{"formula": "intermetallic IrRh₃", "sg": "#221", "xc": "HISS", "DOS near EF (about ±0.4 eV) [states/eV per atom]": 0.763}
{"formula": "Hg4ZnS5", "sg": "I-4m2", "case": "(100) surface, 4.1 Å film", "xc": "DFT-PBEsol", "mean NN distance [Å]": 2.391, "distance between the top and bottom atomic planes of the slab [Å]": 2.496, "closest atom–atom distance [Å]": 2.243}
{"formula": "hexagonal diamond Si", "sg": "#194", "xc": "DFT-r2SCAN", "average volume per atom [Å³/atom]": 20.2, "lab value": "Si (Fd-3m): volume = 20.02 Å³/atom (298 K, diffraction)"}
{"formula": "(100) Hg₅S₂Se₂Te surface", "sg": "#119", "case": "8.7 Å thick layer", "xc": "DFT (LDA)", "remark": "doubtful: it includes the strain energy of another functional's geometry", "surface energy [J m⁻²]": 0.30}
{"formula": "tantalum niobium nitride TaNbN₂", "sg": "#150", "case": "C on the N site (next to 2 Nb and 3 Ta), 1-in-18 replacement", "xc": "DFT-r2SCAN", "DOS near EF (about ±0.4 eV) [states/eV per atom]": 0.093}
{"formula": "MnAu3", "case": "(100) film, about 8 Å thick", "xc": "DFT-r2SCAN", "remark": "doubtful", "DOS near EF (about ±0.2 eV) [states/eV per atom]": 0.411}
{"formula": "cadmium hafnium titanium oxide Cd₂HfTiO₆", "sg": "#146", "xc": "WC", "remark": "doubtful: it includes the strain energy of another functional's geometry", "enthalpy of mixing ΔH_mix from the R3̄ end members CdHfO₃ and CdTiO₃ [meV per atom]": 5.384}
{"formula": "Cd2SSe", "sg": "I41/amd", "case": "(110) surface, 5.9 Å film", "xc": "DFT-r2SCAN", "WF [eV]": 5.02}